wurtz-stannite Ag2CdS4Si, zinc substitutional on cadmium, sublattice concentration 1/4 by SCAN+rVV10 (remark: doubtful: it includes the strain energy of another functional's geometry) -> substitution energy -0.2 eV
VAgAl2 in P4/mmm by PET-OMat-S (machine-learned potential) -> lowest optical phonon at the zone centre (negative if imaginary) 71.67 cm⁻¹
As3Nb4P3Ta2 in Cm, silicon substitutional on phosphorus (next to 5 Nb and 1 Ta), sublattice concentration 1/9 by DFT-PBEsol -> density of states within about 0.4 eV of the Fermi level 0.302 states/eV per atom
Ba3BiCl3Sb2Sr3 in Cm by DFT-PBEsol -> formation energy -1.6 eV per atom
Al3CoNi2Zr3 in P-62m by DFT-r2SCAN -> volume 16 Å³ per atom
Cd4FeOTe2Se2 in C2 by SCAN+rVV10 -> largest spin moment on one atom 3.387 μB
GeO4Rb4 in P-1 by MACE-MPA-0 (machine-learned potential) -> formation energy -1.7 eV per atom
AlMn5Ta4 in P4/mmm, neutral vacant aluminum site, supercell size: 40 atoms, reference: pure elements by r2SCAN+rVV10 (remark: doubtful: it includes the strain energy of another functional's geometry) -> formation energy 2.3 eV
Mg2NbRh4In in P4/mmm, neutral Rh vacancy, 32-atom cell by DFT-HSE06 -> density of states within about 0.4 eV of the Fermi level 0.290 states/eV per atom
GaMnZn11 in Cm by DFT-r2SCAN (remark: doubtful: the cell and its end members may not have kept one structure) -> energy of mixing from MnGa12 and MnZn12 in the Im-3 structure -11.57 meV/atom
Br4OTlW in C2/m by rVV10 -> density of states within about 0.4 eV of the Fermi level 0.591 states/eV per atom
r-boron nitride in R3m by r2SCAN+rVV10 -> computed widest gap near the Fermi level 4.612 eV, computed gap between filled and empty levels 4.612 eV; vs experiment: optical gap 5.95 eV (3-layer polytype, 8 K, micro-photoluminescence)
Ag5Al7Sr in Imm2 by DFT-r2SCAN -> density of states within about 0.4 eV of the Fermi level 0.234 states/eV per atom
Hf2V3Fe in R-3m, neutral Hf vacancy, 24-atom cell by optB88-vdW -> density of states within about 0.4 eV of the Fermi level 1.241 states/eV per atom
CoRh2, slab cut parallel to the (0001) plane, ~13 Å slab cut parallel to the {111} planes of the cubic parent structure by HSE12s (remark: doubtful) -> work function 5.0 eV
Ag2GeMgS4 in I-4, (100) surface plane, 5.6 Å thick film by vdW-DF3-opt2 -> electron affinity 4.3 eV
Cu2HgSnTe4 in I-42m, chromium substitutional on mercury, sublattice concentration 1/4 by DFT-r2SCAN -> net spin moment of the cell 4.028 μB, largest spin moment on one atom 3.919 μB
AuSbSn in Pbca by OFR2 -> density of states within about 0.4 eV of the Fermi level 0.313 states/eV per atom
B8N3P4As in Pmm2 by DFT-r2SCAN -> formation energy -0.3 eV per atom
Ca3Al3Si2SbO14 in P321, Se substituting for O (next to 1 Al and 1 Si), 1 in 42 by DFT-HSE06 -> computed widest gap near the Fermi level 4.581 eV, computed gap between filled and empty levels 4.581 eV
Ni2Pt in Cmcm, (010) surface plane, 11.0 Å thick film by DFT-PBEsol -> surface energy 2.3 J/m²
ordered ZrGe1.5Si0.5N4 in R3m, tin substitutional on silicon, sublattice concentration 1/4 by r2SCAN+D3(BJ) (remark: doubtful: it includes the strain energy of another functional's geometry) -> substitution energy 2.2 eV
MgV2Cl6 in C2/m by MACE-MPA-0+D3(BJ) (machine-learned potential) (remark: not the ground state) -> formation energy -1.6 eV per atom
BiNb3 in Pm-3n by DFT-r2SCAN -> density of states within about 0.4 eV of the Fermi level 0.580 states/eV per atom
ordered Mg0.2Cd0.8S in I-4m2, (100) surface plane, 6.2 Å thick film by DFT-HSE06 -> computed band gap 2.8 eV
SrTe2 in I4/mcm, neutral vacant tellurium site, Te-rich case, periodic cell with 48 atoms by r2SCAN+D4 -> formation energy 1.1 eV
CuPt-ordered GaP0.5As0.5, (11-20) surface plane, 7.8 Å thick film by DFT-r2SCAN -> electron affinity 4.0 eV
ordered Ba0.5Sr0.5Nb2O6 in P2/m by SevenNet-0 (machine-learned potential) -> elastic Debye temperature 412.1 K
CaIn9Sc2 in P4/mmm, neutral vacant indium site (site 2 of 4), simulation box of 24 atoms by DFT-HSE06 (remark: doubtful) -> density of states within about 0.4 eV of the Fermi level 0.423 states/eV per atom
Al4Ir5Ta in P4/mmm, neutral antisite aluminum on the iridium sublattice (8-fold site), supercell size: 40 atoms, reference: pure elements by DFT-PBEsol -> formation energy 2.4 eV
double perovskite Ca2O6OsSc, (010) surface plane, 11.2 Å thick film by r2SCAN+D3(BJ)-ATM (remark: not the ground state) -> largest spin moment on one atom 1.561 μB
In4P3As in R3m, (11-20) surface, 10.5 Å film by BEEF-vdW -> ionization energy 5.4 eV